NpPS4 (I41/acd): theory against experiment

Volume. In the lab it is 23.61 Å³/atom (296 K, diffraction). Calculations give 24.22 Å³/atom with r2SCAN.